Simulation summary

Compound	Space group	System	experiment	Theory	Remark	Result
WV2Ta3C	Fd-3m, No. 227	-	-	r²SCAN, at 300 K with vibrations	-	equilibrium volume at 300 K (r2SCAN + phonons) 14.67 A^3/atom
GaGe8As	Imm2, No. 44	-	-	r2SCAN	-	B0 70 GPa
SnRb4CsP3	P2_1/c, No. 14	-	-	r²SCAN+rVV10	-	B0 19 GPa
InBaO	Pmma, No. 51	spin-orbit: if heavy	-	phonons alone in r²SCAN, at 300 K	-	ρph(300 K) from r2SCAN with any SOC correction 41.03 micro-ohm cm; electron mean free path λ at 300 K (r2SCAN, with any SOC correction) 6.5 nm
BeTm2B3C2	Pmc2_1, No. 26	-	-	first-order quasi-harmonic phonons in HSE06 (with r²SCAN's k-mesh correction)	-	HSE06 equilibrium volume at 300 K with phonon contributions 10.71 A^3/atom; fraction of the positive contribution to thermal expansion canceled by modes with negative Grüneisen parameters at 300 K (HSE06) 0.00 %
Sn7Ba4K2Sb2O24	P-1, No. 2	-	-	r2SCAN	-	mass density 5.50 g/cm3; ΔE vs. competing phases 58 meV/atom; cohesion energy 4.81 eV atom⁻¹
Lu2Si2O7	P-31m, No. 162	-	-	r²SCAN0	without LO-TO splitting	highest optical phonon frequency at Γ 1207 1/cm
TaBO4	I4_1/a, No. 88	-	-	HSE06	-	computed energy gap 4.75 eV
Bi3Y5O12	I2_13, No. 199	-	-	r2SCAN	-	volume 15.7 A^3/atom
Al2Tc	P6_222, No. 180	-	-	r2SCAN	-	computed energy gap 0.00 eV
Sn3Ca	Pm-3m, No. 221	-	volume = 26.49 Å³/atom (diffraction)	r2SCAN	-	volume 26.6 A^3/atom
CuBaBSe3	P2_1, No. 4	-	-	HSEsol	-	volume 24.8 A^3/atom
wurtzite SiC	-	temperature: 300	SiC (α, P63mc): thermal conductivity = 490 W/(m K) (in the basal plane)	HSE06	-	maximum directional lattice thermal conductivity κ_lat at T = 300 K (BTE with HSE06 force constants) 554.06 W/m-K; mean lattice contribution to the thermal conductivity at 300 K with all elements monoisotopic (Boltzmann equation, HSE06) 602.13 W/m-K; fraction of the scattering of heat-carrying phonons arising from four-phonon (4ph) processes in an HSE06 Boltzmann transport calculation at 300 K 1.3 %; phonon mean free path at 50% cumulative lattice thermal conductivity at 300 K (BTE, HSE06) 1119.5 nm; κ_lat (a axis, 300 K, HSE06 BTE) 554.06 W/m-K; lattice contribution to the thermal conductivity along b at 300 K (Boltzmann transport, HSE06 hybrid functional) 554.06 W/m-K
CdAg2GeS4	P-42m, No. 111	temperature: 900, bands: hse06, carriers: holes, doping: 19	-	AMSET without the carriers' screening of phonons (r²SCAN's bands fitted to HSE06's, with spin-orbit coupling)	-	p-type carrier mobility at 900 K computed with AMSET 3 cm² V⁻¹ s⁻¹; μh (AMSET, 900 K, second-best axis) 4 cm² V⁻¹ s⁻¹; ratio of POP to total scattering rate for holes in the pristine crystal at T = 900 K 92 %; 1/τ_POP (holes, pure crystal, 900 K) 331.2 per ps; hole mobility at p = 10¹⁹ cm⁻³ and 900 K (AMSET) 3 cm² V⁻¹ s⁻¹; electrical conductivity σ computed with AMSET for 10¹⁹ cm⁻³ hole doping at 900 K 5 S/cm
Chevrel Mo6MgS8	-	-	-	r2SCAN	-	total magnetic moment per atom 0.00 μ_B/atom
cubic In2O3	-	-	-	r2SCAN	-	static dielectric constant ε0 in the Fröhlich polaron model 10.5